Crystal & Symmetry & System & Functional & Result & lab value \\
\hline
WFeP2 & P63/mmc & - & r2SCAN & volume 13.4 Å³/atom & - \\
NaPt3B2 & P6/mmm & - & r2SCAN & formation energy -0.34 eV/atom & - \\
LuY3H4 & Fm-3m & - & r2SCAN & magnetic moment 0.00 μB/atom & - \\
HfOS & P213 & - & r2SCAN & bulk modulus 151 GPa & - \\
Li5CuO3 & Imm2 & - & r2SCANh & volume 8.4 Å³/atom & - \\
LaYCu2Te4 & P-3m1 & - & HSEsol & volume 28.5 Å³/atom & - \\
Sr2CrRuO6 & R-3 & - & r2SCAN+U & largest atomic moment 2.25 μB; magnetisation 0.00 T; lead of parallel spins over the best other order -235 meV per magnetic atom & - \\
BaGa2GeSe6 & P1 & no spin & r2SCAN+rVV10 & density 5.13 g/cm³; cohesive energy 3.83 eV/atom & BaGa2GeSe6 (trigonal, R3): density = 5.201 g/cm³ (calculated from lattice parameters, X-ray) \\
La2SbS5Br & Pnma & - & HSE06 & theoretical least direct gap 2.07 eV & - \\
LiBe2(BO3)F2 & P21 & - & r2SCAN & magnetic moment 0.00 μB/atom & - \\
CdMnOF2 & I212121 & start: HSE06 & DFT (HSE06) & band gap of the HSE06 run from which G0W0 starts 2.31 eV & - \\
Sc3Ir3BeSi2 & P-62m & - & r2SCAN & volume 15.0 Å³/atom & - \\
Cu3Zn2In3S8 & P-4 & - & r2SCAN & density 4.61 g/cm³; energy above competing phases 3 meV/atom; cohesive energy 3.55 eV/atom & - \\
NaMn2O3(OH) & Pc & - & r2SCAN+U+rVV10 & largest atomic moment 3.30 μB; magnetisation 0.00 T; lead of parallel spins over the best other order -46 meV per magnetic atom & - \\
KCu3S2 & C2/m & - & r2SCAN & volume 17.8 Å³/atom & volume = 18.23 Å³/atom (diffraction) \\
SrZrSiO5 & C2/c & - & r2SCAN & magnetic moment 0.00 μB/atom & - \\